DFT results

- monoclinic GaCsSe₂ in C2/c: DFT (PBEsol) (remark: without LO-TO splitting) highest phonon wavenumber at q = 0 (without LO–TO splitting) 283 cm⁻¹
- tetragonal Al₂CaTe₄ in I422: BEEF-vdW (remark: without LO-TO splitting) highest phonon wavenumber at q = 0 (without LO–TO splitting) 335 cm⁻¹
- mazorite (Ba₃P₂O₈), shear strain of +2.25% between the [11̄00] and [112̄0] directions: DFT (PBEsol) (remark: without LO-TO splitting) highest phonon wavenumber at q = 0 (without LO–TO splitting) 1021 cm⁻¹ [expt.: unstrained Ba3P2O8 (R-3m): highest zone-centre phonon 1043 cm⁻¹ (powder, Raman)]
- trigonal WInAlO₆ in P312, ε_biax = +2% in the (101̄0) plane: r2SCAN meta-GGA (remark: without LO-TO splitting) highest phonon wavenumber at q = 0 (without LO–TO splitting) 823 cm⁻¹